compound; space group; case; theory; remark; result; observed
WC-type hafnium monosulfide; P-6m2; -; DFT-r2SCAN; -; "cell parameter a 3.393 angstrom; c-axis length 3.435 angstrom; ρ 10.21 g cm⁻³; mean nearest-neighbour distance 2.605 angstrom; shortest Hf–X distance (X in the first shell) 2.605 angstrom; maximum first-shell Hf–neighbour separation r_max 2.605 angstrom"; a = 3.375, c = 3.435 Å (hexagonal)
SrAg2PbS4; I-42m; -1.5% uniaxial strain parallel to [100]; AM05; -; computed electronic band gap 0.00 eV; -
CaPdF6; Fm-3m; -; DFT-PBEsol; -; "lowest optical phonon frequency at Γ (imaginary shown as negative) -51.05 cm⁻¹; ε∞ (isotropic average) 2.360; mean long-wavelength refractive index 1.536; refractive index difference ne − no 0.000"; -
TaV5Rh2; P-4m2; -; DFT-PBEsol; -; "lowest optical phonon frequency at Γ (imaginary shown as negative) 121.9 cm⁻¹; ab-plane electron-phonon resistivity at 300 K 33.14 μΩ-cm; c-axis electron-phonon resistivity at 300 K 32.76 μΩ-cm; λe-ph 0.361; electron mean free path at 300 K 4.813 nm"; -
Au2CuSn; R3m; -; DFT-HSE06; -; ΔHf -0.03 eV/atom; -
silver zinc tin sulfide; Pc; -; DFT (LDA); -; cell volume per atom 21.7 A^3/atom; -
Sr2RhZn; Amm2; -; SCAN; -; "DOS near EF (about ±0.2 eV) 0.475 states/eV per atom; avg. Fermi velocity vF 4.504 10⁵ m/s"; -
Rb2KTeH; P4/mmm; -; DFT-PBEsol; without LO-TO splitting; highest Γ-point phonon frequency 691 cm⁻¹; -
RbC2O2; C2/m; fixed CsC2O2 cell; HISS+SOC; -; computed electronic band gap 4.76 eV; -
ordered Sr0.5Ca0.5O2; C2; -; DFT-r2SCAN; -; cell volume per atom 13.8 A^3/atom; -
V5RhGa2; P-4m2; -; r2SCAN+SOC; -; cell volume per atom 13.3 A^3/atom; -
In3Ga5Se5S3; P3m1; under biaxial strain of +1.5% in the (0001) plane; DFT (LDA); -; computed electronic band gap 0.36 eV; -
InGaAsSb; Pmm2; -1.5% uniaxial strain along [100]; DFT-r2SCAN; -; lowest optical phonon frequency at Γ (imaginary shown as negative) 34.84 cm⁻¹; -
Sc3IrGaAl2Ge2; Amm2; -; DFT-PBEsol; -; ΔHf -0.89 eV/atom; -
titanium monosulfide; P-6m2; [1-100]–[0001] shear strain: +0.75%; DFT-PBEsol; without LO-TO splitting; highest Γ-point phonon frequency 389 cm⁻¹; -
3R-tungsten disulfide; -; under 1.5 GPa; HSEsol; -; computed electronic band gap 1.41 eV; WS2 (3R, R3m) at ambient pressure: optical gap 2.07 eV
Sr2CdO3; Immm; -; DFT-PBEsol; without LO-TO splitting; highest Γ-point phonon frequency 397 cm⁻¹; -
ordered Sn0.125Si0.875; I-42m; under 1 GPa; DFT-PBEsol; without LO-TO splitting; highest Γ-point phonon frequency 506 cm⁻¹; -
InGa6As7; R3m; -; DFT-PBEsol; -; "shear modulus (VRH average) 39.20 GPa; VRH Young's modulus 98.17 GPa; C11 124.1 GPa; C12 39.81 GPa; C13 32.67 GPa; C33 136.0 GPa"; -
Mg2Hg4Se3S3; P1; -; DFT-PBEsol; -; "direction-averaged hole mass mh (harmonic mean) 0.177 mₑ; shear modulus (VRH average) 14.95 GPa; VRH Young's modulus 41.03 GPa; polycrystalline Poisson's ratio ν (Hill average) 0.373; speed of sound (longitudinal, polycrystalline) 3.419 km/s"; -
HgSnZn2Te4; I-4; -; DFT-r2SCAN; -; lowest optical phonon frequency at Γ (imaginary shown as negative) 20.28 cm⁻¹; -
Hf2TiZr6Ag3; Cmmm; +3% (001) biaxial strain, out-of-plane dimension fixed; DFT-r2SCAN; -; "mean nearest-neighbour distance 3.094 angstrom; shortest Ti–X distance (X in the first shell) 3.134 angstrom; maximum first-shell Ti–neighbour separation r_max 3.227 angstrom"; -
Rb2LiYF6; Fm-3m; -; DFT (LDA); -; cell volume per atom 14.3 A^3/atom; -
VRh; Cmmm; under biaxial strain of +4.5% in the (100) plane; vdW-DF; -; cell volume per atom 14.9 A^3/atom; unstrained VRh (P4/mmm): volume 13.58 Å³/atom (diffraction)